1. LiLa2CCl2 (P-3m1, no. 164): r²SCAN V/N 21.6 A^3/atom
2. SnICl (P4/nmm): r2SCAN+rVV10 crystallographic density Dx 5.33 g cm⁻³, formation energy with respect to competing phases 53 meV atom⁻¹, cohesive energy per atom 2.91 eV atom⁻¹
3. Al3GaSb4 with a thickness of 1.45 µm and a doping concentration of 1 × 10¹⁵ cm⁻³: PBE phonon scattering with HSE06-matched bands in an energy-diffusion equation drift velocity of electrons at breakdown 0.467 10⁷ cm/s
4. CH3SeH bound to a Ge homodimer on the silicon (100) surface at an applied strain of −3%: PySCF (PBE-D3) adsorption energy E_ads of the intact molecule (positive if exothermic) 0.979 eV, hydrogen transfer barrier 0.087 eV, dissociative adsorption energy (positive if bound) 2.26 eV, exothermicity −ΔE of adsorbate dissociation 1.29 eV
5. CrTeBr (Pmmn, no. 59): r2SCAN+rVV10 V/N 26.4 A^3/atom
6. ZrTiN2Br2 (P2/c): r2SCAN+rVV10 crystallographic density Dx 4.55 g cm⁻³, formation energy with respect to competing phases 38 meV atom⁻¹, cohesive energy per atom 5.66 eV atom⁻¹
7. alpha-Sr2V2O7: PBE0 calculated minimum direct energy gap 5.93 eV, crystallographic density Dx 3.97 g cm⁻³; vs lab value: band gap 2.97 eV (powder, UV-visible absorption edge)
8. rutile GeO2 (P42/mnm): r2SCAN+rVV10 ΔEf -1.90 eV atom⁻¹; vs lab value: formation enthalpy -580.1 kJ/mol (298.15 K)
9. Ba2AlTaO6 (Fm-3m, no. 225), point defect V_O⁰, in the oxygen-rich limit: r²SCAN formation energy E_f 7.00 eV
10. NaYO2 (C2/m, no. 12): r²SCAN ΔEf -3.05 eV atom⁻¹
11. Cs2PtF4 (P4/mmm, no. 123): r2SCAN+rVV10 V/N 23.6 A^3/atom
12. BN: monolayer hexagonal BN with 3 Si added, structure 661c2a: our DFT code (PBEsol) energy difference ΔE with respect to the starting configuration -6.67 eV
13. La2LuScO6 (01-15) (R3, no. 146): r²SCAN E_surf 1.38 J/m^2
14. RbPd2P2 (I4/mmm, no. 139): r²SCAN net magnetic moment μ 0.00 μ_B/atom
15. Li2TlCl3 (Immm, no. 71): HSE06 calculated minimum direct energy gap 4.86 eV
16. Cs2Al2Si3O10 (Fdd2, no. 43): DD-r2SCANH with spin-orbit coupling calculated bandgap energy 9.17 eV
17. Ca(OCN)2 (Fdd2, no. 43): r²SCAN net magnetic moment μ 0.00 μ_B/atom
18. MgCdF4 (P2/c, no. 13): r²SCAN ΔEf -3.14 eV atom⁻¹
19. SrSnO3 (Imma, no. 74): r2SCAN+rVV10 effective mass of electrons 0.34 m_0
20. ZrTi2Si (I-4, no. 82): r²SCAN crystallographic density Dx 4.99 g cm⁻³, formation energy with respect to competing phases 135 meV atom⁻¹, cohesive energy per atom 5.43 eV atom⁻¹, N(EF) 0.91 per eV per atom
21. InP: the InP(110) surface with 2 O and 2 H added, and 3 In removed, structure f1fc75: r²SCAN energy difference ΔE with respect to the starting configuration -0.29 eV
22. RbBa3(N3)Te3 (P2_1/m, no. 11): r²SCAN ΔEf -1.33 eV atom⁻¹
23. H in W with 200 ppm Hf at 280 °C and +0.8 GPa: VASP (PBEsol) (remark: positive pressure is hydrostatic tension) energy barrier to migration 0.150 eV, base-10 logarithm of the apparent diffusion coefficient D_app in m² s⁻¹ -8.446
24. TiWB4 (P6/mmm, no. 191), point defect H_i: r²SCAN binding energy of a single interstitial H atom -2.10 eV, volume change on inserting one H atom 2.3 Å3, net spin moment change of the simulation cell after inserting one hydrogen atom 0.00 Bohr magnetons
25. Sr impurity in Al4Ga26In6N36: HSE06 with charge correction, and PBE+U band edges corrected to HSE06 transition level referenced to the VBM 0.9356 eV
26. CuZn (P4/nmm, no. 129): r²SCAN net magnetic moment μ 0.00 μ_B/atom
27. ZrSnO4 (P2/c): HSE06 calculated minimum direct energy gap 5.46 eV
28. ZrO2: monoclinic ZrO2 with 3 O removed, in charge state +1, structure f1cb01: r²SCAN energy difference ΔE with respect to the starting configuration 0.17 eV
29. K4Na5Lu9O18 (P31m, no. 157): r²SCAN donor level depth EC − ED (hydrogenic model) 43.26 meV, aB* of a hydrogen-like donor 12.0 angstrom, static dielectric constant for point-charge screening 13.8
30. cubic perovskite KMgF3: r²SCAN depth of the in-gap state of the self-trapped hole 4.05 eV, self-trapped hole (STH) binding energy 1.34 eV
31. Pt2Cu (I4/mmm): PBE net magnetic moment μ 0.00 μ_B/atom
32. TiP (P6_3/mmc, no. 194): PBEsol ΔEf -1.28 eV atom⁻¹; vs lab value: formation enthalpy -283 kJ/mol (hexagonal, 298 K)